Within rev-vdW-DF2, WMoS2Se2 (Pm) is found to have an atomic volume of 19.2 Å3/atom.
SrCdAl2Sb (P3m1) was studied in PET-OMAD-S (machine-learned potential), where its atomic volume equals 27.0 Å3/atom.
Within r2SCAN meta-GGA, Mg5Cd2Se7 (Immm) is found to have an atomic volume of 21.3 Å3/atom.
Within DFT (PBEsol), In4Ga2P3Sb2As (Cm) is found to have an atomic volume of 26.7 Å3/atom.
Within PET-OMAD-S (machine-learned potential), BaLu2Zr (P-6m2) is found to have an atomic volume of 29.4 Å3/atom.
NaLiCa6N2 (P-6m2) was studied in PET-OMAD-S (machine-learned potential), where its atomic volume equals 28.1 Å3/atom.
Within DFT (PBEsol), BiSbP2O8 (Pm) is found to have an atomic volume of 13.4 Å3/atom.
ordered Mg0.5Zn0.5O (C2/m) was studied in r2SCAN meta-GGA, where its atomic volume equals 9.5 Å3/atom.
ScInAl2O6 (R3) was studied in revPBE, where its atomic volume equals 10.5 Å3/atom.
Within DFT (PBEsol), Hf4Zr3IrSi8 (Pm) is found to have an atomic volume of 16.5 Å3/atom.
Within DFT (PBE), TiCuAl4 (Amm2) is found to have an atomic volume of 15.2 Å3/atom.
Hf5ZrN6O3 (Cm) was studied in MACE-MPA-0+D3(BJ) (machine-learned potential), where its atomic volume equals 11.8 Å3/atom.
Hf5CN4 (I4/m) was studied in r2SCAN meta-GGA, where its atomic volume equals 11.7 Å3/atom.
L11 PtAg (R-3m) was studied in EAM (force field), where its atomic volume equals 15.3 Å3/atom.
Within DFT (PBEsol), Rh (Fm-3m) is found to have an atomic volume of 13.5 Å3/atom. In experiments on it, the volume is 13.75 Å³/atom (diffraction).
FeNi5Ga2N2 (I4/mmm) was studied in DFT (PBE), where its atomic volume equals 10.9 Å3/atom.
cubic Na3SbS4 was studied in r2SCAN meta-GGA, where its atomic volume equals 23.0 Å3/atom. In the lab, Na3SbS4 (P-421c) shows a volume of 23.39 Å³/atom (diffraction).
Within PET-OMat-S (machine-learned potential), HfCo2Si (P4/mmm) is found to have an atomic volume of 12.9 Å3/atom.
Within MACE-MPA-0 (machine-learned potential), chalcopyrite CuInSe2 is found to have an atomic volume of 25.4 Å3/atom. As measured, CuInSe2 (I-42d) has a volume of 24.29 Å³/atom (diffraction).
Al3InAsSb3 (Pm) was studied in DFT (PBEsol), where its atomic volume equals 28.8 Å3/atom.
ordered In1.5Al0.5O3 (R3) was studied in DFT-LDA, where its atomic volume equals 11.2 Å3/atom.
NaAgGeS3 (P21) was studied in r2SCAN meta-GGA, where its atomic volume equals 23.6 Å3/atom.
W4Ta3Mo (Pm) was studied in DFT (PBE), where its atomic volume equals 17.2 Å3/atom.
Within PBE+D3(BJ), MoSeTe (P-3m1) is found to have an atomic volume of 21.9 Å3/atom.